DFT results

GLLB-SC run on Cd2MgS2Se [Imm2] finished: harmonic mean of the directional hole effective masses = 0.494 m_e
r2SCAN meta-GGA run on Ca3NiMnO6 [R-3c] (remark: not the ground state) finished: largest local spin magnetic moment μ_spin = 2.758 Bohr magnetons [observed: ordered moment = 2.2 μB (for Mn, neutron powder diffraction)]
SevenNet-l3i5+D3(BJ) (machine-learned potential) run on monoclinic MgN2Sn [Cm] finished: V/N = 14.0 Å³/atom
r2SCAN meta-GGA run on tetragonal HfLa2N2S2 [I4/mmm] (remark: doubtful: it includes the strain energy of another functional's geometry) finished: formation energy per atom = -2.23 eV atom⁻¹